Computed values

## NiAs-type MnSb in P63/mmc, on the lattice of MnBi
revTPSS results
near-Fermi-level density of states (DOS, window half-width ≈ 0.2 eV): 0.471 states/eV per atom
degree of spin polarisation around EF: 6.33 %
highest spin magnetic moment among all atomic sites: 3.562 μ_B
experiment: unstrained MnSb (P63/mmc): ordered moment 3.3 μB (powder, for Mn, 293 K, form factor extrapolated to H = 0, neutron diffraction)

## RuPbO4 in No. 65
DFT-PBEsol results
near-Fermi-level density of states (DOS, window half-width ≈ 0.4 eV): 0.447 states/eV per atom
highest spin magnetic moment among all atomic sites: 0.967 μ_B

## ZrAl2PbO6 in No. 155
HSE06@PBE results
calculated minimum direct energy gap: 4.236 eV

## TiLaNS2 in No. 24
vdW-DF-cx+U results
calculated energy band gap: 0.29 eV

## CaSrSn2O6 in Fm-3m
rigid-ion Morse (force field) results
compression modulus: 157 GPa

## Mn3CdSe4 in No. 156, +2.4% biaxial strain in the (0001) plane
DFT-PBE results
highest spin magnetic moment among all atomic sites: 4.295 μ_B
elastic strain energy: 7.005 meV per atom
average of the two in-plane principal stresses (tension taken as positive): 1.747 GPa

## PdCo4Mn5 in No. 123
DFT-PBEsol results
magnetization M: 2.09 μB per atom

## Sc2GeSiO7 in No. 8
DFT-PBEsol results
V/N: 11.9 Å^3/atom

## ordered In0.5Ga0.5P0.5As0.5 in No. 115, -0.75% biaxial strain in the (001) plane
GFN1-xTB (tight binding) results
V/N: 24.4 Å^3/atom

## Ti2CuRu in No. 123, on the lattice of RuCuAl2
TPSS results
near-Fermi-level density of states (DOS, window half-width ≈ 0.2 eV): 0.877 states/eV per atom
mean carrier speed at the Fermi energy: 2.819 10⁵ m/s

## YZn5 in P6/mmm
RPBE results
calculated energy band gap: 0.00 eV

## Ti2SnO6 in C2, +2% biaxial strain in the (001) plane
DFT-r2SCAN results
elastic strain energy: 0.278 meV per atom
average of the two in-plane principal stresses (tension taken as positive): 0.472 GPa

## ordered Mg0.5Zn0.5O in No. 156
vdW-DF-C09 results
calculated energy band gap: 1.70 eV
experiment: Mg0.5Zn0.5O (alloy, P63mc): band gap 4.5 eV (film)

## MnCrAs2 in No. 26
DFT-PBE results
remark: doubtful
near-Fermi-level density of states (DOS, window half-width ≈ 0.2 eV): 0.511 states/eV per atom
degree of spin polarisation around EF: -29.59 %

## α-WB in I41/amd, -1% biaxial strain in the (001) plane
DFT-PBE results
calculated energy band gap: 0.00 eV
experiment: unstrained WB (I41/amd): band gap 0 eV (a metal, no gap)

## K3Cl2Br in No. 164
DFT-PBE results
V/N: 29.9 Å^3/atom

## Al3Co in No. 221
DFT-PBEsol results
calculated energy band gap: 0.00 eV

## vanadium(IV) selenide, two-dimensional structure
MS2 results
highest spin magnetic moment among all atomic sites: 0.998 μ_B

## Zn7S5Se2 in No. 119, +1.12% shear strain between [001] and [100]
DFT-PBEsol results
electron band mass: 0.14 m_e

## Ge4SSe2Te in Pm, +0.75% uniaxial strain along [100]
rev-vdW-DF2 results
V/N: 24.3 Å^3/atom

## wurtzite MgTe in P63mc, +3% biaxial strain in the (10-10) plane, other dimensions held
DFT-PBE results
calculated energy band gap: 2.02 eV
experiment: unstrained MgTe (β, wurtzite, P63mc): band gap 3.49 eV (direct)

## ordered Si0.5Ge0.5 in No. 160
DFT-PBE results
calculated energy band gap: 0.49 eV
experiment: Si0.5Ge0.5 (alloy, amorphous): optical gap 1.45 eV (film, hydrogenated a-Si,Ge:H, about 50 at.% Ge, glow discharge, Tauc plot)

## RuNi in No. 166, on the lattice of NiCu
DFT-PBE results
near-Fermi-level density of states (DOS, window half-width ≈ 0.2 eV): 1.081 states/eV per atom
mean carrier speed at the Fermi energy: 4.308 10⁵ m/s
highest spin magnetic moment among all atomic sites: 0.000 μ_B

## fluorite CdF2 in Fm-3m
DFT (LDA) results
compression modulus: 130 GPa
experiment: bulk modulus 105.4 GPa (adiabatic)